Calculated properties

PBEsol+DMFT gives O9RuSr3Ti2 in Cmmm, orthorhombic a largest persistent d-electron local moment in the paramagnet of 1.262 μB and a max. instantaneous d moment of 1.866 μB.
r²SCAN predicts that a (010) slab of Co5FeZr6 in Cmmm, orthorhombic (6.7 Å thick) has an electronic DOS in a window of about ±0.2 eV centered on the Fermi energy of 0.763 states/eV per atom, a spin polarization near EF of -25.39 % and a maximum local spin moment of 1.681 μB.
GW (G0W0@r2SCAN) predicts that a neutral chlorine-site vacancy in CaCl2I2Rb2 in I4/mmm, tetragonal (calculated in a cell of 35 atoms) has a theoretical largest gap near EF of 3.447 eV and a theoretical electronic gap between occupied and empty levels of 2.483 eV.
r2SCAN+SOC predicts that Sr3CaIr2Au2In8 in Cm (remark: doubtful: it includes the strain energy of another functional's geometry) has a formation energy from the elements of -0.6 eV/atom.
HSE06 gives cupric molybdate in Cmcm, orthorhombic (remark: doubtful) a theoretical largest gap near EF of 3.504 eV.
HSE06+D3(BJ) predicts that a neutral indium self-interstitial in Ga7InSe6Te2 in P3m1, trigonal (48-site supercell, all Δμ = 0 relative to the elemental phases) (remark: doubtful: it includes the strain energy of another functional's geometry) has a defect formation enthalpy ΔHf of 1.6 eV.
r²SCAN predicts that Ni6TiSi3Ge in Amm2 has a volumetric mass density of 7.019 g/cm^3, a mean nearest-neighbor separation of 2.288 Å, an a-axis lattice constant of 3.503 Å, a cell parameter along the b axis of 6.577 Å, a length of lattice vector c of 11.44 Å and a mean nearest-neighbour (NN) distance of germanium for a coordination number of 6 of 2.369 Å.
HSE06 predicts that a (100) slab of CaCuGe2Pt in I-4m2, tetragonal (4.2 Å thick) has an electronic DOS in a window of about ±0.2 eV centered on the Fermi energy of 0.338 states/eV per atom.
MS0 gives a neutral zirconium-site vacancy (11-fold site) in GeZr2 in P31m, trigonal (calculated in a cell of 27 atoms) an electronic DOS in a window of about ±0.4 eV centered on the Fermi energy of 0.768 states/eV per atom.
r²SCAN gives Al2CoRh in Fm-3m, cubic an electronic DOS in a window of about ±0.2 eV centered on the Fermi energy of 0.334 states/eV per atom and a mean Fermi speed of 4.053 10⁵ m/s.
HSE03+SOC predicts that a (100) slab of CuPt4Sn in C2/m, monoclinic (6.6 Å thick) (remark: doubtful: it includes the strain energy of another functional's geometry) has a surface energy per unit area of 1.4 J m-2.
PBEsol gives NiSn in P6_3/mmc, hexagonal an electronic DOS in a window of about ±0.2 eV centered on the Fermi energy of 0.514 states/eV per atom and a mean Fermi speed of 7.023 10⁵ m/s.
HSE06 gives a (10-10) film of Zr3RhCo2Ga3 (about 12 Å thick (on the ordered crystal's own axes), with Mn for the outermost Co) (remark: doubtful: the result may owe much to the strain of another method's geometry) a work function Φ of 3.8 eV.
PBEsol gives cobalt at the copper position in CuHfMgNi in F-43m, cubic (site fraction 1/8) an electronic DOS in a window of about ±0.4 eV centered on the Fermi energy of 0.637 states/eV per atom.
DSH gives titanium at the scandium position in CsS2Sc in R-3m, rhombohedral (site fraction 1/7) a theoretical electronic gap between occupied and empty levels of 3.299 eV, a net spin magnetization integrated over the cell of 1 μB and a maximum local spin moment of 0.920 μB.
HSE06 gives a neutral sulfur-site vacancy in BaO8S2V in R-3, rhombohedral (calculated in a cell of 36 atoms) an average displacement of first-nearest-neighbor atoms away from the defect site of 0.364 Å and a maximum displacement of a host atom from its unrelaxed position of 0.602 Å.
r²SCAN gives silicon at the phosphorus position in BaO8P2Sc in P-3m1, trigonal (site fraction 1/6) an a-axis lattice constant of 5.300 Å, a length of lattice vector c of 7.419 Å, a mean distance between the dopant and its 4 nearest neighbours of 1.615 Å and a relative variation of the volume per atom of 0.766 %.
GFN1-xTB (tight binding) gives CSi4 in Imm2, orthorhombic an electronic DOS in a window of about ±0.4 eV centered on the Fermi energy of 0.081 states/eV per atom.
r²SCAN gives a (101) slab of AuNiSn4 in P4/mmm, tetragonal (14.9 Å thick) a mean nearest-neighbor separation of 2.718 Å, a vertical distance between the film's topmost and bottommost nuclei of 13.26 Å and a min. internuclear distance of 2.591 Å.
PET-MAD-S 1.6 (machine-learned potential) predicts that Ag8Au2Bi3SbSn2 in Fmm2, orthorhombic has an average volume per atom of 22 Å³ per atom.
LDA gives tetragonal strontium molybdate(VI) a hole effective mass (harmonic mean over directions) of 2.295 m₀, a modulus of rigidity (Hill average) of 36.02 GPa, a Young's modulus E in the Hill approximation of 94.63 GPa, an elastic stiffness coefficient c11 of 137.6 GPa, an elastic stiffness coefficient c12 of 79.80 GPa and an elastic stiffness coefficient c13 of 55.58 GPa. When it is measured, the shear modulus is 33 GPa, the Young's modulus is 87 GPa, the C11 is 115.4 GPa (tetragonal), the C12 is 62 GPa (ultrasound velocities) and the C13 is 48 GPa (tetragonal, single crystal, 298 K).
HSE06 gives a (0001) slab of AuCo2Sc4 in R-3m, rhombohedral (7.1 Å thick) a theoretical band gap Eg of 0.0 eV.
HSE06 predicts that VOF2 in Pnn2 has a theoretical electronic gap between occupied and empty levels of 3.486 eV and a maximum local spin moment of 0.806 μB.
PET-OMat-S (machine-learned potential) gives a neutral niobium-on-cobalt antisite in CoMoNbTi in F-43m, cubic (32-site supercell, all Δμ = 0 relative to the elemental phases) a defect formation enthalpy ΔHf of 0.9 eV.
SevenNet-0 (machine-learned potential) predicts that cadmium at the magnesium position (12-fold site) in Ag4Mg8Y in C2/m, monoclinic (site fraction 1/16) has an energy of substitution of -0.1 eV.
r²SCAN gives tin at the indium position (next to 4 As) in AlAs2In5P4 in P-4m2, tetragonal (site fraction 1/20) an energy of substitution of 1.3 eV.
r2SCAN+rVV10 predicts that chromium thiochloride in P3m1, trigonal has an average volume per atom of 20 Å³ per atom.
r²SCAN gives germanium at the tin position (site 1 of 2) in MoReS8Sn2 in P1, triclinic (site fraction 1/6) (remark: doubtful: it includes the strain energy of another functional's geometry) an energy of substitution of 0.5 eV.
PBEsol gives platinum at the tin position in A15 niobium stannide in Pm-3n, cubic (site fraction 1/8) an electronic DOS in a window of about ±0.4 eV centered on the Fermi energy of 1.089 states/eV per atom.
HISS gives indium at the silicon position in NSiZr3 in Cmcm, orthorhombic (site fraction 1/6) an electronic DOS in a window of about ±0.4 eV centered on the Fermi energy of 0.359 states/eV per atom.
PBEsol gives Ag3Al2Cu3Ni2 in Pm, monoclinic an electronic DOS in a window of about ±0.4 eV centered on the Fermi energy of 0.633 states/eV per atom, a spin polarization near EF of -12.44 %, a maximum local spin moment of 0.183 μB and a mixing enthalpy with respect to R3m NiCu3Al and R3m NiAg3Al of 27.25 meV/atom.
rVV10 gives an isolated sheet of Mo2ReSSe5 in Cm, monoclinic (1-layer-thick film) (remark: doubtful) a work function Φ of 4.3 eV.